First-principles data

crystal, symmetry, system, lab value, method, remark, result
ScNbFeSi2, C2/m, -, -, HSE06 hybrid DFT, -, calculated E_g 0.00 eV
Sr3Au2Rh2Ge4, "C2/m, No. 12", "Rh-site Ag (Ag_{Rh}), 1-in-6 replacement", -, DFT (PBEsol), -, average DOS within approximately ±0.4 eV of the Fermi level 0.497 states/eV per atom
MgBeCd2Te4, "Cm, No. 8", "(010) face, thickness t = 8.8 Å", -, DFT (PBEsol), -, conduction band minimum below the vacuum level 3.54 eV
ZrFeZn4, "F-43m, No. 216", "neutral missing Zr atom (V_{Zr}), 24-atom host supercell", -, optB88-vdW, -, total magnetic moment per cell 3.999 μ_B; largest atomic spin magnetic moment 1.761 μ_B
SrAgAuSiTe3Se, P1, -, -, SG4, -, orientationally averaged effective hole mass (harmonic average) 0.272 m_e
Si3CGe2, Imm2, "neutral C vacancy, 30-atom cell", -, GFN1-xTB (tight binding), -, average DOS within approximately ±0.4 eV of the Fermi level 0.160 states/eV per atom
KNa2Sb, -, "(110)-oriented film, thickness ≈ 8 Å, Li substituted for the outermost Na", -, HSE06 hybrid DFT, -, calculated minimum direct band gap 0.883 eV
Ti2NbRu6Al3, "P-3m1, No. 164", "Nb-site Mn (Mn_{Nb}), 1-in-4 replacement", -, PET-OMat-S (machine-learned potential), -, ΔE_sub 0.94 eV
In2Al5AsSb6, Imm2, "neutral O interstitial, 28-atom cell, from the pure elements", -, DFT (PBEsol), -, E_form -1.97 eV
Sr3Zn8Ga3, P-1, "neutral Zn interstitial, 28-atom cell", -, HISS, -, average DOS within approximately ±0.4 eV of the Fermi level 0.310 states/eV per atom
CdPSe2S, "C2/m, No. 12", "2D sheet, 1L", -, PET-OMat-S+D3(BJ) (machine-learned potential), -, energy of cleavage 0.29 J m-2
CsCl-type FeSi, -, "Fe-site Ta (Ta_{Fe}), 1-in-16 replacement", -, r2SCAN+rVV10, -, ΔE_sub 3.12 eV
KGdS2, "R-3m, No. 166", "(11-20) face, thickness t = 4.0 Å", -, HISS, doubtful: it includes the strain energy of another functional's geometry, specific surface energy 0.60 J m-2
V4Rh4Co, "I4/mmm, No. 139", "Rh-site Pd (Pd_{Rh}), 1-in-12 replacement", -, SG4, doubtful: it includes the strain energy of another functional's geometry, ΔE_sub 0.51 eV
CuI3, "P-1, No. 2", -, -, r2SCAN meta-GGA, -, average DOS within approximately ±0.4 eV of the Fermi level 0.536 states/eV per atom
Ag4PdSn, "C2, No. 5", -, -, r2SCAN meta-GGA, -, average DOS within approximately ±0.4 eV of the Fermi level 0.258 states/eV per atom
TeAsCl, P3m1, "sheet, 3 layers", -, LDA+SOC, doubtful, WF 3.67 eV
TiAu5Zn4, P4/mmm, -, -, r2SCAN meta-GGA, "doubtful: the k-mesh, or the interpolation on it, may be too coarse", length of lattice vector a 3.084 angstrom; c-axis length 16.75 angstrom
PtPd4Cu3, Pmma, "neutral Pt vacancy, 32-atom cell, from the pure elements", -, DFT (PBEsol), -, E_form 1.61 eV
Ta2W3Mo2, R-3m, "(10-11) surface, 11.4 Å film", -, HSE06 hybrid DFT, doubtful: it includes the strain energy of another functional's geometry, specific surface energy 3.68 J m-2
BaMgSiS4, "P21/m, No. 11", "Mg-site Sb (Sb_{Mg}), 1-in-4 replacement", -, DFT (PBEsol), -, total magnetic moment per cell 1 μ_B; largest atomic spin magnetic moment 0.332 μ_B
Ta2NiS4, "P-3m1, No. 164", -, -, r2SCAN+rVV10, doubtful, atomic volume 16.5 Å³ per atom
Rb2MgFeH6, "P-3m1, No. 164", "(11-20) face, thickness t = 11.9 Å", -, HSE06 hybrid DFT, -, specific surface energy 0.32 J m-2
Sr2PtNSb, "P4/mmm, No. 123", -, -, DFT (PBEsol), -, average DOS within approximately ±0.4 eV of the Fermi level 0.318 states/eV per atom
quadruple perovskite YMn3Al4O12, -, "Mn-site Zn (Zn_{Mn}), 1-in-6 replacement", -, HSE06 hybrid DFT, "not the ground state; doubtful: the cells may be in different spin or electronic states, so their differences needn't come from the stated change", calculated maximum bandgap in the neighbourhood of the Fermi energy 2.993 eV; calculated energy of the lowest unoccupied state relative to the highest occupied state 1.140 eV; total magnetic moment per cell 21 μ_B
CoCu2, "P-6m2, No. 187", "(11-20) face, thickness t = 4.9 Å", -, HSEsol, -, calculated E_g 0.00 eV
Ti6O, "Cmmm, No. 65", "(010) face, thickness t = 8.1 Å", -, r2SCAN meta-GGA, -, WF 3.46 eV
Mo6BiSe8, R-3, "neutral Mo vacancy, 30-atom cell, from the pure elements", -, MACE-MPA-0 (machine-learned potential), -, E_form 1.62 eV
ordered YTe0.5Se0.5, "P4mm, No. 99", "(110) face, thickness t = 11.6 Å", -, WC, doubtful: it includes the strain energy of another functional's geometry, specific surface energy 0.47 J m-2
Na2LiBa3SbBi2, "Amm2, No. 38", -, -, WC, -, E_f -0.92 eV per atom
YbCu4Al8, "Immm, No. 71", "neutral Cu on the Al site (Cu_{Al}) (10-fold site), 26-atom host supercell", -, HSE06 hybrid DFT, -, average DOS within approximately ±0.4 eV of the Fermi level 0.198 states/eV per atom
TaSe2, "Cmce, No. 64", "2D sheet, 3-layer", "TaSe2 (P63/mmc): work function = 5.5 eV (film, 4 layers, in-situ ultraviolet photoemission)", HSE06+D3(BJ), -, WF 5.60 eV